formula	symmetry	case	theory	result	experimental value
InAl3Sb4	P-43m	Ni dopant on an Al site	the study of a defect (r²SCAN+rVV10, against HSE06's band edges)	defect's formation energy in mid-gap, under the growth that favours it 1.77 eV	-
Fe5Pt4 (107)	I4/mmm	-	r2SCAN	surface energy 1.98 J/m²	-
Sc2Ti2O7	C2/m	Sb on Ti's site	r²SCAN, against HSE06's band edges	defect's donor level, below the conduction-band bottom 1.68 eV; defect's acceptor level, above the valence-band top 3.75 eV; defect's deepest level, from the nearer band edge 1.68 eV	-
Y5Ga2Sb2	Cmce	-	r2SCAN	magnetic moment 0.11 μB per atom	-
CaTi3N4	I4/mmm	-	r2SCAN	density 4.78 g/cm³; energy above competing phases 185 meV/atom; cohesive energy 6.02 eV/atom; states at Fermi level 0.35 per eV per atom	-
Li2MnN2	Ibam	-	r2SCAN	mean surface energy of the equilibrium shape 0.92 J/m²; share of the equilibrium shape on its main form of face 47 %; flatness of the equilibrium shape 1.15; elongation of the equilibrium shape 1.6; sphericity of the equilibrium shape 0.88; formation energy of a 5 nm particle -0.560 eV per atom	-
Ag2HgSnSe2S2	C2	-	the study of doping limits (r²SCAN+rVV10, against HSE06's band edges)	n-type doping limit below the conduction-band bottom -0.05 eV; p-type doping limit above the valence-band top 0.29 eV	-
ScFe6Ge6	P6/mmm	(20-21) surface	r2SCAN	surface energy 1.48 J/m²	-
HgGa4As4S (11-4)	Cm	-	HSE06, as a correction to r²SCAN+rVV10	ionisation energy by HSE06 5.42 eV; electron affinity by HSE06 at the most stable face 4.09 eV	-
Y3O4Br	Cmcm	-	r2SCAN	volume 17.3 Å³ per atom	-
Zr2CoP	P21/m	(10-1) surface	r²SCAN+rVV10	work function 3.27 eV	-
Sr6YGa(BO3)6	R-3	ion: H, by: interstitial, directions: 3	a search for hops corrected in HSE06 (with a learned potential, which alone relaxed some or all structures)	migration barrier for interstitial H in all three directions, by HSE06 0.481 eV	-
Pt8Ge	I4/mmm	-	r2SCAN	volume 15.2 Å³ per atom	-
Fe5Ni3 (001)	P4/mmm	-	r2SCAN	surface energy 2.50 J/m²	-
CsOsRe2Se4Cl3	Cc	-	HSE06	theoretical least direct gap 2.68 eV	-
Sc5Sb2	C2/c	-	r²SCAN+rVV10	largest atomic moment 0.35 μB; magnetisation 0.18 T; size of the spin polarisation at Fermi level 32 %; lead of parallel spins over the best other order 8 meV per magnetic atom	-
Ba2Ag4Cd5	Fmmm	-	the RPA on formation and cohesion (on r²SCAN's orbitals)	formation energy by the RPA -0.21 eV per atom; cohesive energy by the RPA 1.99 eV per atom	-
IrGe	Pnma	-	r2SCAN	bulk modulus 185 GPa	-
yttrium borate	Cmcm	-	PBEsol ΔSCF	Stokes shift of Ce³⁺ 0.12 eV	-
Ag2InTe3	C2/m	-	r²SCAN+rVV10	magnetic moment 0.00 μB per atom	-
Ba3Ru2IrO9	R-3m	-	r2SCAN	bulk modulus 114 GPa	-
AgAlGeSe4	I-4	-	DD-r²SCANH with spin-orbit coupling	excess of the least direct gap over the band gap by DD-r2SCANH 0.02 eV	-
Ba2ZnTeO6	Fm-3m	-	r²SCAN+rVV10	shear modulus 65 GPa; Young's modulus 169 GPa	-
Hf4CoAg	P4/mmm	-	PBEsol	shear modulus 60 GPa; Young's modulus 156 GPa	-
PrBi2O4Br	P4/mmm	-	r2SCAN	density 7.94 g/cm³; energy above competing phases -65 meV/atom	-
La3Se4	I-43d	-	r2SCAN	volume 26.9 Å³ per atom	volume 26.56 Å³/atom (diffraction)
Cu3Ir4O12	Im-3	-	r2SCAN	density 9.55 g/cm³; energy above competing phases 72 meV/atom; cohesive energy 4.70 eV/atom; states at Fermi level 0.69 per eV per atom	-
Sc17Mo3TcO36	P1	-	r2SCAN	density 4.46 g/cm³; energy above competing phases 24 meV/atom; cohesive energy 6.78 eV/atom	-
SrSiO3	Pm-3m	-	r2SCAN	electrons' distance to the next band at their edge 2.65 eV; holes' least distance to the next band, among the states near their edge 0.00 eV; hole mass in the lightest direction 1.58 mₑ; hole mass in the heaviest direction 1.58 mₑ; distance from the holes' edge to the other spin's 0.00 eV; holes' distance to the next band at their edge 0.00 eV	-
Na4TeO5 (1-11)	P-1	-	G0W0 from r²SCAN, with the vacuum from r²SCAN	electron affinity by G0W0 1.58 eV; ionisation energy by G0W0 at the most stable face 6.85 eV	-
cubic lanthanum oxide	-	-	HSE06	volume 18.3 Å³ per atom	volume 18.62 Å³/atom (diffraction)
ScNiRh	Imma	-	r2SCAN	bulk modulus 173 GPa	-